Simulation summary

formula & symmetry & method & result & experiment \\
\hline
alpha-titanium & - & r2SCAN & density of states within about 0.2 eV of the Fermi level 0.902 states/eV per atom; mean Fermi velocity 3.159 10⁵ m/s; Drude plasma energy (mean over directions) 3.916 eV; Drude plasma energy (in the basal plane) 3.857 eV; Drude plasma energy (along c) 4.032 eV; resistivity times mean free path, ρλ (mean over directions) 12.02 10⁻¹⁶ Ω m² & plasma energy = 2.52 eV (Drude fit by eye to infrared optical constants) \\
elemental sodium & P6₃/mmc, no. 194 & LDA & volume 33.4 Å³/atom & volume = 37.81 Å³/atom (5 K, diffraction) \\
TiAgAl₂ & I4̄m2, no. 119 & r2SCAN & resistivity times mean free path, ρλ (in the basal plane) 11.50 10⁻¹⁶ Ω m²; resistivity times mean free path, ρλ (along c) 7.193 10⁻¹⁶ Ω m² & - \\
YGa₂ & P6/mmm, no. 191 & PBEsol & density of states within about 0.2 eV of the Fermi level 0.411 states/eV per atom; mean Fermi velocity 6.398 10⁵ m/s; Drude plasma energy (mean over directions) 4.879 eV; Drude plasma energy (in the basal plane) 5.159 eV; Drude plasma energy (along c) 4.266 eV; resistivity times mean free path, ρλ (mean over directions) 14.40 10⁻¹⁶ Ω m² & - \\